formula, space group, case, measured, theory, remark, result
La2NiTiO6, R-3, -, "La2NiTiO6 (P21/c): ordered moment 2.05 μB (for Ni, 1.5 K, neutron powder diffraction)", r²SCAN+rVV10, not the ground state, directional harmonic mean hole mass ⟨1/m_h*⟩⁻¹ 0.903 m0; highest spin magnetic moment among all atomic sites 1.663 Bohr magnetons
Li6VSbO8, P2, -, -, r²SCAN, doubtful, directional harmonic mean hole mass ⟨1/m_h*⟩⁻¹ 1.841 m0
BaCa3Sb2O, I4mm, -, -, HLE16, -, directional harmonic mean hole mass ⟨1/m_h*⟩⁻¹ 0.378 m0
InSnBr3, R-3, -, -, HLE17, -, directional harmonic mean hole mass ⟨1/m_h*⟩⁻¹ 0.762 m0
Cs2MoOCl5, I4mm, -, -, LDA, -, directional harmonic mean hole mass ⟨1/m_h*⟩⁻¹ 2.880 m0; highest spin magnetic moment among all atomic sites 0.786 Bohr magnetons
GaPbIO6, P312, -, -, r²SCAN, -, directional harmonic mean hole mass ⟨1/m_h*⟩⁻¹ 0.651 m0
SnGe2SiSe4S4, P2, -, -, r²SCAN, -, directional harmonic mean hole mass ⟨1/m_h*⟩⁻¹ 1.427 m0; Hill shear modulus 13.78 GPa; E_Hill 33.89 GPa; mixing energy relative to SnGe2SiSe8 and SnGe2SiS8 in the P2 structure 5.174 meV atom⁻¹; ν_VRH 0.230; polycrystalline longitudinal sound velocity 3.222 km/s
Al2BP2As, P3m1, -, -, r²SCAN, -, directional harmonic mean hole mass ⟨1/m_h*⟩⁻¹ 0.283 m0
BaYAgSSe2, Cmcm, -, -, HSE, -, directional harmonic mean hole mass ⟨1/m_h*⟩⁻¹ 0.454 m0
Bi3SbO2S4, Cm, -, -, GGA-PBEsol, -, directional harmonic mean hole mass ⟨1/m_h*⟩⁻¹ 1.975 m0; mixing energy relative to Bi2OS2 and Sb2OS2 in the C2/m structure 16.36 meV atom⁻¹
Cs3RbPd2H8, P-4, -, -, r²SCAN, doubtful, directional harmonic mean hole mass ⟨1/m_h*⟩⁻¹ 8.317 m0
gallium(III) selenide, C2/m, "ultrathin sheet, layer count 1", -, PBEsol+D3(BJ), -, directional harmonic mean hole mass ⟨1/m_h*⟩⁻¹ 0.367 m0
SrZnBiH, P3m1, -, -, LDA, -, directional harmonic mean hole mass ⟨1/m_h*⟩⁻¹ 0.050 m0
Al3GaP2As2, P-1, -, -, r²SCAN+D4, -, directional harmonic mean hole mass ⟨1/m_h*⟩⁻¹ 0.208 m0; mixing energy relative to Ga2PAs and Al2PAs in the P21/m structure -6.020 meV atom⁻¹
Ge6TeSe5, Cm, -, -, LAK, doubtful, directional harmonic mean hole mass ⟨1/m_h*⟩⁻¹ 0.271 m0
HgZn2S2Se, P3m1, -, -, SCAN+rVV10, -, directional harmonic mean hole mass ⟨1/m_h*⟩⁻¹ 0.248 m0
Po2Bi2S, R-3m, "ultrathin sheet, layer count 1", -, SG4, -, directional harmonic mean hole mass ⟨1/m_h*⟩⁻¹ 0.311 m0
ordered Ba0.25Sr0.75O2, Pmm2, -, -, vdW-DF-cx, -, directional harmonic mean hole mass ⟨1/m_h*⟩⁻¹ 2.034 m0
Cd2Si2SbPAs2, C2, -, -, GGA-PBEsol, -, directional harmonic mean hole mass ⟨1/m_h*⟩⁻¹ 0.113 m0; Hill shear modulus 31.09 GPa; E_Hill 80.59 GPa; frequency of the highest optical mode at Γ in the computed cell 446.6 cm-1; mixing energy relative to CdSiPAs and CdSiSbAs in the I212121 structure 0.753 meV atom⁻¹; ν_VRH 0.296
Cs2NiH4, I4/mmm, -, -, LDA, -, directional harmonic mean hole mass ⟨1/m_h*⟩⁻¹ 7.697 m0; Hill shear modulus 4.41 GPa; E_Hill 12.15 GPa; stiffness matrix element C11 16.82 GPa; stiffness matrix element C12 15.26 GPa
Fr3CuAg2Sb2, C2/m, -, -, N12, -, directional harmonic mean hole mass ⟨1/m_h*⟩⁻¹ 0.646 m0; Hill shear modulus 6.68 GPa; E_Hill 17.52 GPa; ν_VRH 0.311; polycrystalline longitudinal sound velocity 1.918 km/s; transverse sound velocity v_t of the polycrystalline aggregate 1.005 km/s
La3AlGa4SnO14, P3, -, -, GGA-PBEsol, doubtful, directional harmonic mean hole mass ⟨1/m_h*⟩⁻¹ 3.621 m0
ZnCd2In3P3Se3, Cm, -, -, GGA-PBEsol, -, directional harmonic mean hole mass ⟨1/m_h*⟩⁻¹ 0.130 m0; Hill shear modulus 25.14 GPa; E_Hill 66.32 GPa; frequency of the highest optical mode at Γ in the computed cell 341.7 cm-1; mixing energy relative to CdInPSe and ZnInPSe in the R3m structure -1.769 meV atom⁻¹; ν_VRH 0.319
magnesium metavanadate, C2/m, -, -, rSCAN, doubtful, directional harmonic mean hole mass ⟨1/m_h*⟩⁻¹ 4.286 m0